Simulation summary

Crystal, Symmetry, Case, Method, Calculated band gap [eV], lab value
bcc Cu, -, under 2 GPa, DFT (r2SCAN), 0.00, "Cu (phase not stated) at ambient pressure: band gap = 0 eV (a metal, no gap)"
Pd3Pt3Si8, "P2/m, No. 10", -, r²SCAN+rVV10, 0.00, -
Li3LuAs2, "P-3m1, No. 164", -, DFT (r2SCAN), 0.47, -
Nb3VCr2Co2, "Fmm2, No. 42", -, hybrid DFT (HSE06), 0.00, -
C2H12F6N6Ti, "C2/m, No. 12", ε_biax = +2.4% in the (001) plane, rVV10, 2.71, -
LiLu2FeO6, "R-3, No. 148", collinear up-up-down state, DFT (r2SCAN), 1.27, -
L12 Pt3Sn, "Pm-3m, No. 221", "+1.8% shear, axes [110] and [001]", hybrid DFT (HSE06), 0.00, -
ReFeRhGe, "F-43m, No. 216", -, HISS, 0.00, -
C5H6IN3O2, "P212121, No. 19", under 2 GPa, MN12-SX, 2.48, C5H6IN3O2 (P212121) at ambient pressure: optical gap = 2.53 eV (UV-Vis transmission cutoff)
Fe3Co2PdNi6, Pm, -, DFT (PBEsol), 0.00, -
HfSi4C5, "R3m, No. 160", -, LAK, 1.62, -
Ba5Ga5Sn, "P-6m2, No. 187", "(0001) plane strained biaxially by +3.6%, remaining dimensions unchanged", HSEsol+SOC, 0.00, -